1. ordered Cd₀.₂₅Zn₀.₇₅Te (space group I4̄2m): HSE theoretical energy band gap 2.00 eV
2. ThTa₂O₇ (thorium tantalum oxide) (space group C2/m): HSE theoretical energy band gap 4.27 eV
3. ordered CdIn₀.₁₂₅Al₀.₈₇₅SbTe (space group P1): HSEsol theoretical energy band gap 1.68 eV
4. BBa₃O₃P (space group P6₃/mmc): G0W0 with spin-orbit coupling theoretical energy band gap 2.90 eV
5. OsSbSe (space group P2₁/c): HSE theoretical energy band gap 1.79 eV
6. Mg₇Hg₈RhO₁₆ (magnesium mercury rhodium oxide) (space group C2/m): r²SCANh theoretical energy band gap 0.00 eV
7. Cu₂Se₄SiZn (space group Pmn2₁): HSE theoretical energy band gap 1.73 eV [experiment: band gap = 2.2 eV (wurtz-stannite, 300 K, indirect)]
8. Ag₈F₂₈MnSc₃Zn₄ (space group Pm): HSE theoretical energy band gap 3.06 eV
9. intermetallic Fe₃Ni₄ (space group I4/mmm): r²SCAN theoretical energy band gap 0.00 eV
10. Ga₄SnS₇ (gallium tin sulfide) (space group Pc): r²SCAN theoretical energy band gap 2.69 eV [experiment: band gap = 3.1 eV]
11. Mg₄V₂O₉ (magnesium vanadium oxide) (space group P3̄c1): DD-RSH-CAM theoretical energy band gap 4.88 eV
12. PbTi2O6 (space group Pbcn): HSE theoretical energy band gap 3.35 eV